First-principles data

At the MACE-MPA-0+D3(BJ) (machine-learned potential) level, Ga8Te2Se3S3 (space group P3m1) (remark: without LO-TO splitting) shows a top optical phonon of 310 cm⁻¹.
According to PBEsol, LiAlO2 (lithium aluminate) (space group Pna2_1, orthorhombic) (on the lattice of LiGaO2) (remark: without LO-TO splitting) has a top optical phonon of 785 cm⁻¹.
At the LDA level, L10 AuCu (space group P4/mmm) (+1% biaxial strain in the (001) plane) (remark: without LO-TO splitting) shows a top optical phonon of 210 cm⁻¹.
According to PBEsol, TiSiC2 (space group R3m, rhombohedral) (+1.5% biaxial strain in the (0001) plane) (remark: without LO-TO splitting) has a top optical phonon of 742 cm⁻¹.
According to PBEsol, zinc-blende ZnS (-1.5% biaxial strain in the (110) plane) (remark: without LO-TO splitting) has a top optical phonon of 291 cm⁻¹. When unstrained ZnS (F-43m) is measured, the highest zone-centre phonon is 277 cm⁻¹ (Raman scattering at room temperature).
According to PBEsol, SiSe2 (silicon diselenide) (space group P4_2/mnm, tetragonal) (remark: without LO-TO splitting) has a top optical phonon of 401 cm⁻¹. As measured, SiSe2 (bulk chain structure of edge-sharing tetrahedra, Ibam) has a highest zone-centre phonon of 515 cm⁻¹ (Raman).
According to LDA, Al4PAs3 (space group R3m) (remark: without LO-TO splitting) has a top optical phonon of 442 cm⁻¹.
At the PBE+D3(BJ) level, NbS2 (space group P-3m1) (remark: without LO-TO splitting) shows a top optical phonon of 405 cm⁻¹. Measurements on NbS2 (3-layer polytype, R3m) find a highest zone-centre phonon of 450 cm⁻¹ (Raman spectroscopy).
According to PET-OMat-S (machine-learned potential), Sr2SbCl (space group P3m1) (on the lattice of Ca2SbCl) (remark: without LO-TO splitting) has a top optical phonon of 231 cm⁻¹.
At the PET-OMat-S (machine-learned potential) level, MnFeNi6 (space group P4/mmm, tetragonal) (remark: without LO-TO splitting) shows a top optical phonon of 286 cm⁻¹.
At the PET-OMat-S (machine-learned potential) level, Ti3VSi4 (space group Pmmm) (remark: without LO-TO splitting) shows a top optical phonon of 397 cm⁻¹.
According to PBE, GaAlBi2 (space group P-4m2, tetragonal) (remark: without LO-TO splitting) has a top optical phonon of 275 cm⁻¹.